DFT results

We ran DFT-LDA on SrMnSi2 (space group I4/mmm, #139) and found that its E_form is -0.20 eV/atom.
When Mo2Se3Te (space group P3m1, #156) is calculated with GW (G0W0@PBE), the calculated electronic band gap is 0.85 eV. As measured, Mo2Se3Te (alloy, P63/mmc) has an optical gap of 1.42 eV (1 layer, photoluminescence peak).
We ran PET-OMAD-S (machine-learned potential) on cubic LaAlO3 (space group Pm-3m, #221) (at 2 gigapascals) and found that its ΔH relative to Imma is 3.170 meV atom⁻¹.
We ran PET-OMAD-S (machine-learned potential) on Zr2Ag (space group Cmcm) and found that its total energy with respect to the I4/mmm-ordered phase is 91.04 meV atom⁻¹.